Simulation summary

We ran HSE on Ge2TeS3 (C2) (-0.5% uniaxial strain along [010]) and found that its average volume per atom is 27.6 A^3/atom. We ran GGA-PBEsol on TiBi2FeO6 (R-3) and found that its average volume per atom is 12.1 A^3/atom. We ran PET-OMAD-S+D3(BJ) (machine-learned potential) on gray As (uniaxial strain ∥ [1-100]: -2%) (remark: doubtful: it relaxed to a cell whose proportions differ from the given one's by over 8%) and found that its average volume per atom is 19.5 A^3/atom. Experimentally, unstrained As (R-3m) has a volume of 21.53 Å³/atom (diffraction). When Ag2ZnSiO4 (Pc) (under biaxial strain of +0.5% in the (010) plane) is calculated with PET-OMAD-S (machine-learned potential), the average volume per atom is 12.8 A^3/atom. Measurements on unstrained Ag2ZnSiO4 (Pc) find a volume of 12.98 Å³/atom (diffraction). We ran HSE on Zn3InAlTe6 (R3) and found that its average volume per atom is 31.5 A^3/atom. When ZnIrF6 (R-3) is calculated with HSE, the average volume per atom is 13.2 A^3/atom. When BaCu2SnGe (I4mm) (under biaxial strain of +1.2% in the (001) plane) is calculated with GGA-PBEsol, the average volume per atom is 21.5 A^3/atom. When CsBrF6 (R-3m) is calculated with HSE, the average volume per atom is 19.5 A^3/atom. Experimentally, CsBrF6 (R-3) has a volume of 17.48 Å³/atom (diffraction). When Ag3NbSeTe3 (R3m) (Cm chemical order, 50% hetero-pairs) is calculated with MACE-MPA-0 (machine-learned potential), the average volume per atom is 33.2 A^3/atom. When Os4FeGa5 (P4/mmm) is calculated with r²SCAN, the average volume per atom is 13.6 A^3/atom. When ordered Hf0.5Ti1.5Sn (P3m1) is calculated with r²SCAN, the average volume per atom is 19.0 A^3/atom. When AlAsS4 (I-4) is calculated with HSE, the average volume per atom is 24.7 A^3/atom.